Simulation summary

We ran PBEsol+D3(BJ) on MgCdS2 [R3m, no. 160] and found that its volume per atom is 22.9 Å³ per atom. When SiGe7 [P-4m2] is calculated with r²SCAN, the volume per atom is 22.4 Å³ per atom. When HfPdZnSi2 [I-4m2, no. 119] is calculated with GGA-PBEsol, the volume per atom is 15.1 Å³ per atom. We ran MS1 on Mg3BN3 [P63/mmc] (-1.5% biaxial strain in the (0001) plane) and found that its volume per atom is 12.1 Å³ per atom. In the lab, unstrained Mg3BN3 (P63/mmc) shows a volume of 12.46 Å³/atom (diffraction). We ran r²SCAN on Y2PdAuAl4 [Amm2] and found that its volume per atom is 19.1 Å³ per atom. We ran r²SCAN on Sc2GaP [Cmcm, no. 63] and found that its volume per atom is 19.5 Å³ per atom. We ran r²SCAN on Fr2BaSrF6 [Fm-3m, no. 225] and found that its volume per atom is 23.9 Å³ per atom. We ran DFT-LDA on Ni4N (tetranickel nitride) [Pm-3m, no. 221] (biaxial ε∥ = -1.6%, (001) plane) and found that its volume per atom is 9.5 Å³ per atom. When KTlCu4Nb2S8 [Pm, no. 6] (biaxial ε∥ = -2%, (100) plane) is calculated with MACE-MPA-0 (machine-learned potential), the volume per atom is 23.9 Å³ per atom. We ran AM05 on PtAu2Zn [P4/mmm] and found that its volume per atom is 15.5 Å³ per atom. When Sc3AsS2 [P-3m1, no. 164] is calculated with rev-vdW-DF2, the volume per atom is 18.4 Å³ per atom. When RhCu5 [P4/mmm, no. 123] is calculated with r2SCAN+rVV10, the volume per atom is 11.8 Å³ per atom. We ran GGA-PBEsol on ScOBr (scandium oxybromide) [P4/nmm, no. 129] and found that its volume per atom is 18.3 Å³ per atom. Measurements on ScOBr (Pmmn) find a volume of 20.36 Å³/atom (293 K, diffraction). We ran r2SCAN+D3(BJ) on As5P3 [P3m1] and found that its volume per atom is 23.2 Å³ per atom. When FrTl2NbS4 [I-42m, no. 121] (+1.6% strain applied along the [110] axis) is calculated with GGA-PBEsol, the volume per atom is 30.8 Å³ per atom. When La2MnO4 [I4/mmm, no. 139] is calculated with PET-OMat-S (machine-learned potential) (remark: not the ground state), the volume per atom is 15.2 Å³ per atom.